Calculated properties

When AlNbN2Br2 (Pm) is calculated with PBE+D3(BJ), the mean spacing of the layers is 5.612 Å. When a neutral silicon vacancy (site 4 of 4) in Si8CGe7 (P1) (32 atoms per supercell, pure elements as reference) is calculated with PET-OMat-S (machine-learned potential), the defect formation energy is 2.2 eV. We ran PBEsol on the (110) surface of K (Im-3m) (14.8 Å film) (remark: doubtful: the k-mesh, or the interpolation on it, may be too coarse) and found that its work function is 2.4 eV. When the (110) surface of K (Im-3m) is measured, the work function is 2.39 eV (single crystal, (110) face). We ran LDA on the (001) surface of cubic Mo4GaS8 (14.5 Å thin film) and found that its computed band gap is 0.0 eV. We ran PBEsol on the (111) surface of FeIr3 (Pm-3m) (4.3 Å thin film) (remark: doubtful) and found that its density of states within about 0.2 eV of the Fermi level is 1.970 states/eV per atom. We ran LDA on the (11-20) surface of MnBi (P63/mmc) (6.5 Å thin film) and found that its density of states within about 0.4 eV of the Fermi level is 0.625 states/eV per atom, its spin polarisation near the Fermi level is -23.07 % and its largest spin moment on one atom is 4.249 μB. When ordered Zn0.5Hg0.5S0.5Te0.5 (R3m) is calculated with PBEsol, the highest zone-centre vibration of the computed cell is 299.0 cm⁻¹. We ran r2SCAN on the (001) surface of B1 ScSe (5.4 Å thin film) (remark: doubtful: it includes the strain energy of another functional's geometry) and found that its surface energy is 0.3 J/m². When the (11-20) surface of Ge7C (P3m1) (7.6 Å thin film) is calculated with PBEsol, the electron affinity is 4.4 eV. When the (10-10) surface of wurtzite GaP (P63mc) (6.6 Å film) is calculated with PBEsol, the ionization potential is 5.3 eV. In experiments on GaP (F-43m), the ionisation energy is 6 eV (approximate). We ran LDA on orthorhombic MnP (Pnma) and found that its density of states within about 0.2 eV of the Fermi level is 0.655 states/eV per atom, its spin polarisation near the Fermi level is -27.29 % and its largest spin moment on one atom is 1.263 μB. In the lab, MnP (Pnma) shows an ordered moment of 1.29 μB (for Mn). We ran PBE on IrCu5 (C2/m) (remark: doubtful: it includes the strain energy of another functional's geometry) and found that its energy of formation is 0.1 eV per atom.